DFT (PBEsol) predicts that the (001) surface of VCr2O6 (P42/mnm) (17.1 Å film) has a surface energy of 1.54 J/m². Experimentally, AlScO3 (Pnma) has a volume of 9.30 Å³/atom (293 K, diffraction). SevenNet-l3i5 (machine-learned potential) gives rhombohedral AlScO3 (R32) a volume of 10.3 Å³ per atom.